SnMoS4 [P-6m2], under biaxial strain of +1.5% in the (0001) plane | r2SCAN+rVV10 | atomic volume: 20.6 Å^3/atom
SrCuOS [Pmmm] | PBE | atomic volume: 18.5 Å^3/atom
La4Fe3Si5 [Amm2] | PBE | atomic volume: 20.9 Å^3/atom
ZrTi2N3 [I4/mmm] | r²SCAN | atomic volume: 10.5 Å^3/atom
NbW2CN2 [P3m1], under 2 GPa | r²SCAN | atomic volume: 12.5 Å^3/atom
PtNi3GeSi3 [Pm], under biaxial strain of +2.4% in the (001) plane | PBE | atomic volume: 13.7 Å^3/atom
WSi [P-6m2] | AM05 | atomic volume: 14.6 Å^3/atom
ordered PbS0.4Se0.6 [C2/m] | SevenNet-l3i5 (machine-learned potential) | atomic volume: 28.9 Å^3/atom
ordered Ta5Ge1.5Si1.5 [Fmm2], under uniaxial strain of +1% in the [001] direction | PBE | atomic volume: 16.5 Å^3/atom
Ga3P2As [P3m1] | MACE-MPA-0 (machine-learned potential) | atomic volume: 21.8 Å^3/atom
tetragonal lead titanium oxide, under biaxial strain of +3% in the (110) plane | PET-MAD-S 1.6 (machine-learned potential) | atomic volume: 13.7 Å^3/atom; vs observed: unstrained PbTiO3 (P4mm): volume = 12.63 Å³/atom (diffraction)
YScGa4N6 [Cm] | PET-OMAD-S (machine-learned potential) | atomic volume: 12.7 Å^3/atom
ordered Ge0.2Si0.8 [Imma] | PBE | atomic volume: 21.0 Å^3/atom
HfTaTiO6 [Imm2] | r²SCAN | atomic volume: 10.2 Å^3/atom
zinc-blende BP [F-43m] | PBE+D4 | atomic volume: 11.4 Å^3/atom; vs observed: volume = 11.68 Å³/atom (diffraction)
InCuO [Cmme] | revPBE | atomic volume: 19.2 Å^3/atom
LuAg2RuO4 [C2/m] | PBE | atomic volume: 14.2 Å^3/atom
MgZn4O5 [R3m] | PBEsol | atomic volume: 11.8 Å^3/atom
RhCuAl2 [P4/mmm], under biaxial strain of -2% in the (001) plane | PBEsol | atomic volume: 13.0 Å^3/atom
cubic scandium mononitride, under biaxial strain of -2.25% in the (001) plane | SCAN | atomic volume: 11.0 Å^3/atom; vs observed: unstrained ScN (Fm-3m): volume = 11.39 Å³/atom (diffraction)
tellurium-I, under uniaxial strain of -1.2% in the [1-100] direction | MACE-MPA-0+D3(BJ) (machine-learned potential) (remark: doubtful: it relaxed to a cell whose proportions differ from the given one's by over 8%) | atomic volume: 30.8 Å^3/atom; vs observed: unstrained Te (P3121): volume = 33.99 Å³/atom (diffraction)
zinc-blende mercuric sulfide | PBE+D3 | atomic volume: 25.2 Å^3/atom; vs observed: volume = 25.05 Å³/atom (diffraction)
Ga5InP6 [P3m1] | GFN1-xTB (tight binding) | atomic volume: 22.9 Å^3/atom
ordered Ti0.25Hf0.75SeTe [P3m1] | PBE+D3(BJ) | atomic volume: 25.5 Å^3/atom
ScAl4BN6 [P3m1], under 3 GPa | PBEsol | atomic volume: 10.2 Å^3/atom
GaN (gallium(III) nitride) [P63/mmc] | LDA | atomic volume: 9.5 Å^3/atom; vs observed: GaN (P63mc): volume = 11.52 Å³/atom (diffraction)
M'-YTaO4 [P2/c], at 7.5 GPa | PBE | atomic volume: 12.0 Å^3/atom; vs observed: YTaO4 (P2/c) at ambient pressure: volume = 12.21 Å³/atom (diffraction)
MoPd2NiGe2 [P-4m2], under biaxial strain of -1.6% in the (100) plane | r²SCAN | atomic volume: 14.7 Å^3/atom
SnGeO4 [Pmn21] | PET-OMAD-S (machine-learned potential) | atomic volume: 10.8 Å^3/atom
In4SeS3 [P-3m1], +2% biaxial strain in the (0001) plane | PBE+D3(BJ) | atomic volume: 27.8 Å^3/atom
GaAlO3 [R3c], under biaxial strain of -1.6% in the (0001) plane | PBE | atomic volume: 9.2 Å^3/atom
VNbO4 [Cmmm], under uniaxial strain of -1.5% in the [100] direction | PBEsol | atomic volume: 10.7 Å^3/atom